Formula & Symmetry & System & Theory & Remark & Result & measured \\
\hline
PdIrGe & No. 157 & Si-for-Ge substitution (SiGe) (next to 3 Ir and 6 Pd), site fraction 1/9 & DFT-PBE & - & cell length a 6.455 angstrom; lattice parameter c 3.830 angstrom; average distance from the dopant site to its 9 nearest neighbors 2.556 angstrom; volume change per atom -0.619 % & - \\
InBiSb$_4$Te$_9$ & No. 8 & - & PBE+D3(BJ) & - & cell length a 22.23 angstrom; length of lattice vector b 4.290 angstrom; lattice parameter c 11.11 angstrom; density ρ 6.866 g cm⁻³; average nearest-neighbor distance 3.011 angstrom; interaxial angle β in the conventional cell 116.5 degrees & - \\
LiGe & No. 88 & - & DFT-PBE & - & cell length a 9.887 angstrom; lattice parameter c 5.763 angstrom; density ρ 3.752 g cm⁻³; average nearest-neighbor distance 2.634 angstrom; smallest interatomic separation 2.576 angstrom & a = 9.764, c = 5.784 Å (293 K, diffraction), density 3.75 g/cm³ \\
NbFeBa$_2$O$_6$ & No. 123 & Cl-for-O substitution (ClO) (next to 1 Fe and 1 Nb), doped with 4.17% chlorine & DFT-r2SCAN & not the ground state & cell length a 4.019 angstrom; lattice parameter c 8.720 angstrom; average distance from the dopant site to its 2 nearest neighbors 2.438 angstrom; volume change per atom 4.788 % & - \\
ordered Hf$_{0.5}$Ti$_{0.5}$O$_2$ & No. 31 & Cl-for-O substitution (ClO) (site 1 of 4), site fraction 1/16 & DFT-PBEsol & - & cell length a 3.815 angstrom; length of lattice vector b 6.031 angstrom; lattice parameter c 9.481 angstrom; average distance from the dopant site to its 3 nearest neighbors 2.673 angstrom; volume change per atom -1.937 % & - \\
TlAs & - & thin film exposing the (110) face, ca. 9 Å thick & DFT-PBE & - & cell length a 4.484 angstrom; length of lattice vector b 6.341 angstrom; average nearest-neighbor distance 2.719 angstrom; z$_{max}$ − z$_{min}$ of the atomic positions 7.310 angstrom & - \\
rocksalt CsF & - & - & DFT-PBEsol & - & cell length a 5.955 angstrom; density ρ 4.777 g cm⁻³; average nearest-neighbor distance 2.978 angstrom; mean interatomic distance between cesium and its 6 nearest neighbouring atoms 2.978 angstrom & a = 6.01 Å (cF8), density 4.64 g/cm³ (single crystal) \\
ordered W$_{0.5}$Mo$_{0.5}$Se$_{0.5}$Te$_{1.5}$ & No. 156 & Cl-for-Se substitution (ClSe), site fraction 1/4 & rev-vdW-DF2 & - & cell length a 3.480 angstrom; lattice parameter c 13.78 angstrom; average distance from the dopant site to its 3 nearest neighbors 2.546 angstrom; volume change per atom -0.064 % & - \\
Co$_7$Zr$_4$Ge$_6$ & No. 229 & Hf-for-Zr substitution (HfZr), site fraction 1/8 & DFT-PBE & - & cell length a 7.877 angstrom; average distance from the dopant site to its 12 nearest neighbors 2.804 angstrom; volume change per atom -0.165 % & - \\
ordered Mg$_{0.5}$Zn$_{0.5}$SnO$_3$ & No. 146 & - & DFT-PBEsol & - & cell length a 5.293 angstrom; lattice parameter c 14.10 angstrom; density ρ 6.161 g cm⁻³; average nearest-neighbor distance 2.038 angstrom; mean interatomic distance between tin and its 6 nearest neighbouring atoms 2.089 angstrom & - \\
gray As & - & - & DFT-PBE & - & cell length a 3.810 angstrom; lattice parameter c 10.79 angstrom & a = 3.76, c = 10.548 Å (trigonal) \\
Fe$_2$Lu & No. 227 & Ta-for-Lu substitution (TaLu), doped with 25% tantalum & DFT-PBEsol & - & cell length a 6.944 angstrom; average distance from the dopant site to its 16 nearest neighbors 2.886 angstrom; volume change per atom -2.753 % & - \\
ordered W$_{0.5}$Mo$_{0.5}$O$_3$ & No. 74 & - & DFT-r2SCAN & - & cell length a 7.487 angstrom; length of lattice vector b 7.487 angstrom; lattice parameter c 8.039 angstrom; density ρ 5.539 g cm⁻³; average nearest-neighbor distance 1.812 angstrom; mean interatomic distance between molybdenum and its 5 nearest neighbouring atoms 1.859 angstrom & - \\
Sb$_2$Se$_3$ & No. 62 & - & PBE+D3(BJ) & - & cell length a 11.68 angstrom; length of lattice vector b 3.988 angstrom; lattice parameter c 11.32 angstrom; density ρ 6.051 g cm⁻³; average nearest-neighbor distance 2.691 angstrom; average spacing between neighboring layers 5.839 angstrom & a = 11.775, b = 3.975, c = 11.626 Å (orthorhombic, 300 K, Pnma setting, powder XRD, on the paper's own axes), density 5.81 g/cm³ (orthorhombic) \\
SnGeSe2 & - & sheet & DFT-PBEsol & - & cell length a 4.069 angstrom; length of lattice vector b 4.241 angstrom; average nearest-neighbor distance 2.602 angstrom; z$_{max}$ − z$_{min}$ of the atomic positions 2.677 angstrom; mean interatomic distance between selenium and its 3 nearest neighbouring atoms 2.708 angstrom & - \\
alumotantite (TaAlO$_4$) & - & - & DFT-r2SCAN & - & cell length a 4.475 angstrom; length of lattice vector b 11.30 angstrom; lattice parameter c 4.758 angstrom & a = 4.473, b = 11.308, c = 4.775 Å (diffraction, on the paper's own axes) \\
ordered Sr$_{0.5}$Ca$_{0.5}$Mg$_2$ & No. 186 & - & DFT-PBEsol & - & cell length a 6.309 angstrom; lattice parameter c 10.10 angstrom; density ρ 2.146 g cm⁻³; average nearest-neighbor distance 3.286 angstrom; smallest interatomic separation 3.117 angstrom & - \\
ferrite (Fe) & - & substitutional Mo atom (MoFe), site fraction 1/32 & DFT-PBE & doubtful & cell length a 2.849 angstrom; average distance from the dopant site to its 8 nearest neighbors 2.495 angstrom; volume change per atom 1.612 % & - \\
InGa5Sc2N8 & P-42m & - & DFT-PBEsol & - & cell length a 4.627 angstrom; lattice parameter c 9.364 angstrom & - \\
ordered In$_{0.5}$Ga$_{0.5}$Se$_{0.5}$Te$_{0.5}$ & No. 5 & - & DFT-PBE & - & cell length a 10.68 angstrom; length of lattice vector b 8.435 angstrom; lattice parameter c 6.758 angstrom; density ρ 5.398 g cm⁻³; average nearest-neighbor distance 2.721 angstrom; interaxial angle β in the conventional cell 127.8 degrees & - \\
SnHfPb$_2$O$_6$ & No. 99 & - & DFT-r2SCAN & - & cell length a 5.790 angstrom; density ρ 9.622 g cm⁻³; average nearest-neighbor distance 2.143 angstrom; mean interatomic distance between tin and its 5 nearest neighbouring atoms 2.046 angstrom & - \\
AgSbTe$_2$ & No. 166 & - & DFT-PBEsol & - & cell length a 4.279 angstrom; lattice parameter c 20.39 angstrom; density ρ 7.469 g cm⁻³; average nearest-neighbor distance 2.965 angstrom; smallest interatomic separation 2.930 angstrom & a = 4.295, c = 21.073 Å (neutron powder diffraction); AgSbTe2 (Fm-3m): density 7.12 g/cm³ (X-ray density) \\
ordered Ge$_{1.5}$Si$_{1.5}$N$_4$ & No. 6 & - & DFT-PBE & - & cell length a 7.872 angstrom; length of lattice vector b 3.017 angstrom; lattice parameter c 7.901 angstrom; interaxial angle β in the conventional cell 119.7 degrees & - \\
K6Si2O7 & P21/c & N substituting for O (site 3 of 4), 1 in 14 & DFT-r2SCAN & - & cell length a 6.496 angstrom; length of lattice vector b 8.888 angstrom; lattice parameter c 10.85 angstrom; mean separation between the doped site and its nearest neighbour (NN) 1.730 angstrom; volume change per atom 1.040 % & - \\